Calculated properties

- C6H15N3O7 (P21), at 2 GPa: PET-OMat-S+D3(BJ) (machine-learned potential) mean atomic volume 8 Å³ per atom; vs measured: C6H15N3O7 (P21) at ambient pressure: volume = 8.63 Å³/atom (98 K, diffraction)
- ordered Mg0.4Cd0.6Se (I-4m2): PBEsol calculated VBM–CBM gap 1.2 eV
- ordered Sr2CaSn0.5Ge0.5Se4 (C2/m), +3.6% shear strain between [001] and [010]: r2SCAN (remark: doubtful) reciprocal of the direction-averaged inverse hole effective mass 0.766 m0
- In3ScO6 (R-3), +5.4% shear strain between [11-20] and [0001]: r2SCAN strain energy per atom 8.024 meV atom⁻¹, τ 3.646 GPa